First-principles data

Compound & Space group & Method & Isotropic modulus of rigidity [GPa] & Young's modulus (isotropic average) [GPa] & Orientation-averaged Poisson's ratio & C$_{11}$ [GPa] & C$_{12}$ [GPa] & C$_{13}$ [GPa] & experiment \\
\hline
hcp Ho & - & r2SCAN+D4 & 30.9 & 74.9 & 0.213 & 88.0 & 30.0 & 17.0 & shear modulus = 26.67 GPa (A3 (hexagonal)), Young's modulus = 64.8 GPa (hexagonal), Poisson's ratio = 0.231 (polycrystal, 295 K), C11 = 76.2 GPa (hcp, single crystal, 300 K), C12 = 25.6 GPa (295 K, measured values compiled by Hearmon), C13 = 21 GPa (hexagonal, single crystal, 298 K) \\
rock-salt ZrN & Fm-3m & revTPSS & 155 & 388 & 0.253 & 573 & 106 & 106 & shear modulus = 160 GPa, Young's modulus = 510 GPa (fcc), Poisson's ratio = 0.26, C11 = 471 GPa (rock salt), C12 = 88 GPa (rock salt) \\
B2 CoAl & Pm-3m & BEEF-vdW & 119 & 292 & 0.226 & 300 & 117 & 117 & Young's modulus = 294 GPa (B2) \\
half-Heusler TiNiSn & - & B3LYP & 68.0 & 173 & 0.273 & 219 & 81.4 & 81.4 & shear modulus = 67.5 GPa (half-Heusler, isotropic polycrystal, printed as c44, RUS), Young's modulus = 171.6 GPa, Poisson's ratio = 0.271 (half-Heusler, polycrystal, RUS) \\
CsSCN & Pnma, orthorhombic & SCAN & 5.14 & 13.8 & 0.340 & 20.3 & 7.5 & 15.2 & - \\
neighborite (NaMgF$_3$) & - & r2SCAN+D3 & 48.0 & 120 & 0.252 & 155 & 45.7 & 58.4 & shear modulus = 46.7 GPa (single crystal, Brillouin spectroscopy) \\
cubic RbBH$_4$ & F$\bar{4}$3m, cubic & MS2 & 8.48 & 21.0 & 0.240 & 32.0 & 4.3 & 4.3 & - \\
rock salt TiN & - & HSEsol & 221 & 542 & 0.227 & 694 & 149 & 149 & shear modulus = 210 GPa (polycrystal, 298 K), Young's modulus = 440 GPa, Poisson's ratio = 0.19 (cubic), C11 = 625 GPa (cubic), C12 = 165 GPa (cubic) \\
zircon-type HoVO$_4$ & - & DFT (PBEsol) & 53.4 & 143 & 0.336 & 262 & 53.3 & 90.5 & C11 = 246.4 GPa \\
zinc-blende InP & F-43m & BEEF-vdW & 30.5 & 77.7 & 0.275 & 84.3 & 44.1 & 44.1 & shear modulus = 36.5 GPa (zincblende, isotropic polycrystal average), Young's modulus = 89 GPa, Poisson's ratio = 0.36, C11 = 101.1 GPa (298 K), C12 = 57.6 GPa (cubic ZnS structure) \\
perovskite NaMnF$_3$ & - & rev-vdW-DF2 & 26.2 & 69.0 & 0.318 & 116 & 42.9 & 52.5 & - \\
zincochromite (ZnCr$_2$O$_4$) & - & optB86b-vdW & 62.3 & 168 & 0.351 & 256 & 153 & 153 & - \\
Mn$_2$SiO$_4$ olivine & - & r2SCAN+rVV10 & 51.9 & 138 & 0.329 & 165 & 98.0 & 91.9 & shear modulus = 54.6 GPa (ultrasonic resonance), Poisson's ratio = 0.315 (300 K, isotropic aggregate average, from elastic constants) \\
Bi$_2$Ge$_3$O$_9$ & P6$_3$/m, hexagonal & B3LYP & 29.3 & 68.3 & 0.165 & 86.5 & 5.4 & 17.0 & - \\
CaTi2O4-type MgCr$_2$O$_4$ & - & PBE+U & 87.7 & 226 & 0.288 & 354 & 93.2 & 61.9 & - \\
cubic ScF$_3$ & - & PBE+D3 & 41.4 & 108 & 0.304 & 241 & 17.5 & 17.5 & - \\